Au (Cmmm) by r²SCAN+rVV10 => ΔHf 0.08 eV per atom
RbAu (Cmcm, no. 63) by HSE06+D3 => magnetic moment per atom 0.00 μ_B/atom
B37N35 (Cm) by HSE06 hybrid DFT => calculated energy gap 2.66 eV
MnRhTe4 (P21/m, no. 11) by r2SCAN meta-GGA => ΔHf -0.39 eV per atom
ScHf5N3 (C2/m, no. 12), (10-1) surface plane by r2SCAN meta-GGA => specific surface energy 2.24 J m-2
CaMn(BO3)2 (R-3, no. 148) by HSE06 hybrid DFT => volume 10.0 Å³/atom
Mg2Ni2Ta2O9 (Pbcn, no. 60), (100) surface plane by r²SCAN+U => specific surface energy 1.23 J m-2
C15 ZrFe2 (Fd-3m, no. 227) by r2SCAN meta-GGA => volume 14.9 Å³/atom [experimental value: volume = 14.83 Å³/atom (diffraction)]
BaTi(PO4)2 (C2/m), (001) surface by r2SCAN meta-GGA => specific surface energy 0.73 J m-2
Ca7Mn16ZnAs16 (P3m1, no. 156) by r2SCAN meta-GGA => ΔHf -0.82 eV per atom
AcTaO4 (P2/c) by r²SCAN+rVV10 => K0 144 GPa
KNa3GeNb2TeO12 (C2/m, no. 12) by r2SCAN meta-GGA => magnetic moment per atom 0.00 μ_B/atom
AlSi2C2N (Pmn21, no. 31) by r2SCAN meta-GGA => calculated smallest valence-to-conduction band separation at the same k-point 1.82 eV
YZrSiAsS2 (P4/nmm, no. 129) by r2SCAN meta-GGA => Wulff-averaged surface energy 0.74 J m-2, percentage area of the main crystallographic form in the equilibrium habit 43 %, flatness of the Wulff polyhedron 1.84, elongation of the equilibrium crystal habit 1, sphericity Ψ of the equilibrium particle shape 0.86, formation energy ΔEf for a 5 nm crystallite -1.408 eV per atom
ZrNiSn half-Heusler, (210) surface plane, no spin by r2SCAN meta-GGA => specific surface energy 2.12 J m-2
Y6Ni23 (Fm-3m), compare: mixture by RPBE => V0 (RPBE) 14.59 Å³/atom, ΔEf (RPBE) -0.313 eV per atom, largest magnetic moment on any atom in GGA-RPBE 0.36 μ_B
Ti4N3 (I4/mmm, no. 139) by r2SCAN meta-GGA => modulus of rigidity 113 GPa, E 295 GPa
BiSb3O6 (P-1, no. 2) by r2SCAN meta-GGA => volume 17.3 Å³/atom
In2Ta3HSe6 (P63/mcm, no. 193) by DFT (PBEsol) => volume 21.5 Å³/atom
K12BaY13SbS25 (P1) by r2SCAN meta-GGA => calculated energy gap 1.68 eV
MgAl3C2N (P63/mmc, no. 194) by HSE06 hybrid DFT => calculated smallest valence-to-conduction band separation at the same k-point 3.29 eV
CuGaO2 (Pna21) by r²SCAN+rVV10 => crystallographic density Dx 5.92 g cm⁻³, energy relative to competing phases 181 meV atom⁻¹, E_coh 4.59 eV per atom [experimental value: CuGaO2 (R-3m): density = 6.034 g/cm³ (X-ray)]
Cu3ZnGa2Si5AsP12 (P1, no. 1) by r2SCAN meta-GGA => ΔHf -0.29 eV per atom
GaSiTe (P-3m1) by r²SCAN+D4 => volume 26.7 Å³/atom